DFT results

- ordered Al₀.₅In₀.₅WO₄ [P3̄m1]: HSE12s calculated direct band gap 5.296 eV
- vacancy-ordered double perovskite cesium hexabromostannate [Fm3̄m]: hybrid DFT (HSE06) calculated direct band gap 2.734 eV
- M'-type yttrium tantalate, strained +4.5% in shear between [010] and [100]: sX-LDA calculated direct band gap 5.709 eV [observed: unstrained YTaO4 (C2/c): optical gap 5.0 eV (single crystal, absorption edge from Tauc plots of polarized transmittance)]
- RbIrTe2 [P63/mmc]: DFT (r2SCAN) calculated direct band gap 1.181 eV
- ordered Sc₀.₆₂₅Ga₀.₃₇₅N [Pmmm]: mBJ calculated direct band gap 1.714 eV
- alpha-Zn2V2O7 [C2/c], +2% biaxial strain in the (001) plane: r2SCAN0 calculated direct band gap 5.255 eV
- hexagonal barium bromide [P6̄2m], uniaxial strain ∥ [11̄00]: -3%: QSGW calculated direct band gap 6.674 eV
- hexagonal Ga2S3 [P61], +2% biaxial strain in the (11-20) plane, other dimensions held: MS-B86bl calculated direct band gap 2.203 eV [observed: unstrained Ga2S3 (α, monoclinic, Cc): optical gap 3.44 eV]
- ordered In₀.₁₂₅Ga₀.₈₇₅Se₀.₇₅S₀.₂₅ [P3m1], ε = +2% along [112̄0], all other strain components zero: HSE06+D3(BJ) calculated direct band gap 1.551 eV, total energy per atom referenced to zero strain 2.958 meV per atom, tension-positive uniaxial stress 1.989 GPa
- cadmium selenide [P4₂/mnm], strained +1.2% in shear between [110] and [001]: hybrid DFT (HSE06) calculated direct band gap 1.632 eV, total energy per atom referenced to zero strain 0.172 meV per atom, shear stress 0.150 GPa [observed: unstrained CdSe (P63mc): band gap 1.7 eV (bulk)]
- Na2HgSiS2Se2 [Fmm2]: DFT (PBEsol) calculated direct band gap 1.208 eV
- zircon scandium vanadate: LDA+U calculated direct band gap 2.686 eV [observed: optical gap 3.49 eV (77 K, lowest band of the luminescence excitation spectrum)]
- CaB₂C₂ [I4/mcm]: hybrid DFT (HSE06) calculated direct band gap 1.681 eV
- Ga3BP4 [R3m], at 20 GPa: DFT (PBEsol) calculated direct band gap 0.982 eV
- Ba3In2As3P [C2]: DFT (PBEsol) calculated direct band gap 0.850 eV
- Na2ThAs2 [P-3m1], on the lattice of Na2ThP2: DFT (PBEsol) calculated direct band gap 1.464 eV